Calculated properties

With PBEsol, we obtain for LiAlS2 [P3m1] a formation energy of -1.1 eV per atom.
With MACE-MPA-0 (machine-learned potential), we obtain for Al2Ga3P5 [R3m] a formation energy of -0.5 eV per atom.
With LDA, we obtain for Nb2Se5 [Pmmn, no. 59] (remark: doubtful: it includes the strain energy of another functional's geometry) a formation energy of -0.4 eV per atom.
With PET-OMAD-S (machine-learned potential), we obtain for Sc4RuZnGa2 [R-3m, no. 166] a formation energy of -0.6 eV per atom.
When ZnAg (Pm-3m) is measured, the formation enthalpy is -13 kJ/mol, or -0.068 eV/atom. Calculations on β′-ZnAg [Pm-3m] with PET-MAD-S 1.6 (machine-learned potential) yield a formation energy of 0.0 eV per atom.
With r2SCAN, we obtain for Au2BiCl [R3m, no. 160] a formation energy of 0.1 eV per atom.
Calculations on La2Ni2Cu4P5 [I4/mmm, no. 139] with PBE yield a formation energy of -0.7 eV per atom.
With PBE+U, we obtain for AgCoMnO4 [Pnma, no. 62] a formation energy of -1.1 eV per atom.
Experiment gives MnSb (P63/mmc) a formation enthalpy of -50 kJ/mol (298 K, thermochemical tables). Calculations on manganese monoantimonide (MnSb) [P63/mmc, no. 194] (Pnma starting geometry) with SevenNet-l3i5 (machine-learned potential) yield a formation energy of 0.0 eV per atom.
Calculations on Fe6GaSn [P-6m2] with PBE yield a formation energy of 0.0 eV per atom.
Calculations on CrMnO3F2 [Cmcm, no. 63] with PBE+U yield a formation energy of -2.1 eV per atom.
Calculations on TiMo3Fe8 [P3m1, no. 156] with PET-OMat-S (machine-learned potential) yield a formation energy of -0.1 eV per atom.
With LDA, we obtain for ordered Mo2Se0.5S0.5 [P3m1, no. 156] (remark: doubtful: it includes the strain energy of another functional's geometry) a formation energy of 0.0 eV per atom.
Calculations on Li2GdIn4 [Pnma, no. 62] with PBE+U yield a formation energy of -0.3 eV per atom.
Calculations on Ba3CaN2O [P4/mmm] with PBE yield a formation energy of -0.9 eV per atom.
Calculations on Bi2Sr2CdCu2O8 [I4/mmm] with PBE+D3 (remark: doubtful: it includes the strain energy of another functional's geometry) yield a formation energy of -1.4 eV per atom.
Calculations on Al6N5Sb [P3m1, no. 156] with r2SCAN (remark: doubtful: it includes the strain energy of another functional's geometry) yield a formation energy of -1.3 eV per atom.
With PET-OMat-S (machine-learned potential), we obtain for AuMnSi [F-43m, no. 216] a formation energy of 0.0 eV per atom.
Calculations on PtPdNi2Si4 [Pm] with PBE yield a formation energy of -0.5 eV per atom.
With rev-vdW-DF2, we obtain for PbHgS2 [P3m1, no. 156] a formation energy of -0.2 eV per atom.
Calculations on Ca2PbH6 [P-3m1, no. 164] with SevenNet-0 (machine-learned potential) yield a formation energy of -0.3 eV per atom.
With r2SCAN, we obtain for NaCsTe [P4/nmm] a formation energy of -0.9 eV per atom.
Calculations on NaCu4Sb2 [R-3m, no. 166] with PBEsol (remark: doubtful: it includes the strain energy of another functional's geometry) yield a formation energy of -0.1 eV per atom.
Calculations on Ca3P2As4I4 [P3m1] with PBE yield a formation energy of -0.3 eV per atom.